crystal  space group  case  functional  remark  result  observed
Sr$_{2}$MnO$_{3}$  No. 15  -  DFT-PBEsol  not the ground state; doubtful: the gap is so narrow that the bands may be inverted  average electron effective mass 0.91 m0  -
LiGeBiSe3  P3m1  -  DFT (LDA)  -  ΔH$_{f}$ -0.56 eV atom⁻¹  -
open-framework Si (Si24)  -  uniaxially strained by +1.6% along [001]  GFN1-xTB (tight binding)  doubtful: the result may have an error that comes from the set-up or the analysis  average electron effective mass 0.41 m0  unstrained Si (phase not stated): electron mass = 0.19 m_e (smallest effective mass)
Ti$_{4}$N$_{3}$  No. 139  -  DFT (r2SCAN)  -  density of states within about 0.2 eV of the Fermi energy 0.530 states/eV per atom  -
HfMnIrSn  No. 216  -  MACE-MPA-0 (machine-learned potential)  -  isotropic shear modulus μ (Hill approximation) 35.43 GPa; modulus of elasticity (Hill average) 98.45 GPa; elastic tensor component C$_{11}$ 153.6 GPa; elastic tensor component C$_{12}$ 145.5 GPa; elastic tensor component C$_{44}$ 99.52 GPa; Poisson's ratio (Hill) 0.389  -
stolzite (PbWO$_{4}$)  -  -  DFT-PBEsol  -  mass density 8.499 g cm⁻³; average distance from each atom to its closest neighbor 1.932 Å; a 5.465 Å; lattice parameter c 11.91 Å; mean distance d$_{avg}$ of the 8 nearest atoms from the Pb site 2.605 Å  density = 8.2 g/cm³ (single crystal), a = 5.5, c = 12.12 Å (diffraction)
HfSi3C4  Amm2  Pm order  DFT-PBEsol  -  atomic volume 11.7 A^3/atom  -
Sr$_{2}$CuP$_{2}$O$_{8}$  No. 12  -  rSCAN  -  maximum local spin moment 0.670 μ_B  -
NaBiTi$_{2}$O$_{6}$  No. 15  -  MACE-MPA-0 (machine-learned potential)  -  atomic volume 16.2 A^3/atom  -
eta-AuSn$_{4}$  No. 68  -  HSE03  -  atomic volume 25.4 A^3/atom  AuSn4 (Aea2): volume = 24.84 Å³/atom (diffraction)
RuAgCo$_{2}$Al$_{4}$  No. 139  -  hybrid DFT (HSE06)  -  compression modulus 181 GPa  -
PbBi2O6  P-31m  -  DFT-PBEsol  -  ΔH$_{f}$ -0.98 eV atom⁻¹  -
LiCd$_{2}$InSe$_{4}$  No. 121  (001) biaxial strain, ε = -1.5%  TASK  -  theoretical band gap E$_{g}$ 2.49 eV  -
Pd$_{4}$Sn$_{2}$BiSb  No. 119  at the lattice parameters of Au$_{4}$Sn$_{2}$BiSb  DFT (r2SCAN)  -  density of states within about 0.2 eV of the Fermi energy 0.526 states/eV per atom  -
Nb$_{2}$WCo$_{4}$Ag  No. 47  -  PET-OMat-S (machine-learned potential)  -  atomic volume 13.8 A^3/atom  -
alpha-CF$_{4}$  No. 15  pressure: 1 GPa  rVV10  -  atomic volume 11.6 A^3/atom  CF4 (C2/c) at ambient pressure: volume = 13.28 Å³/atom (diffraction)
C$_{14}$H$_{10}$N$_{4}$O$_{4}$  No. 2  uniaxially strained by -0.8% along [100]  r2SCAN+D3(BJ)  -  atomic volume 10.1 A^3/atom  unstrained C14H10N4O4 (P-1): volume = 10.53 Å³/atom (298 K, diffraction)
Mg$_{2}$SnSe$_{4}$  No. 227  (001) biaxial strain, ε = +0.8%  MS0  -  atomic volume 25.1 A^3/atom  -
Rb$_{2}$CuCrI$_{6}$  No. 164  -  hybrid DFT (HSE06)  -  mass density 4.466 g cm⁻³; average distance from each atom to its closest neighbor 2.995 Å; a 8.083 Å; lattice parameter c 6.887 Å; mean distance d$_{avg}$ of the 6 nearest atoms from the Cu site 2.874 Å  -
RhCoAl$_{2}$  No. 123  P4/mmm-type order, 33% pairs of dissimilar atoms  DFT (r2SCAN)  doubtful: it includes the strain energy of another functional's geometry  energy difference ΔE with respect to the Fm$\bar{3}$m ordered configuration -28.14 meV atom⁻¹  -
Ga$_{3}$N$_{2}$Sb  No. 155  -  TASK  -  theoretical lowest direct band-gap energy E$_{dir}$ 2.032 eV  -
Zr$_{3}$Sb$_{4}$  No. 139  -  DFT (r2SCAN)  -  density of states within about 0.2 eV of the Fermi energy 0.441 states/eV per atom  -
rutile MgF$_{2}$  No. 136  (110) biaxial strain, ε = +2%  CHGNet 0.3.0 (machine-learned potential)  -  atomic volume 11.7 A^3/atom  unstrained MgF2 (P42/mnm): volume = 10.87 Å³/atom (diffraction)
Cu$_{2}$SiTe$_{3}$  No. 44  -  DFT (r2SCAN)  -  ΔH$_{f}$ -0.11 eV atom⁻¹  -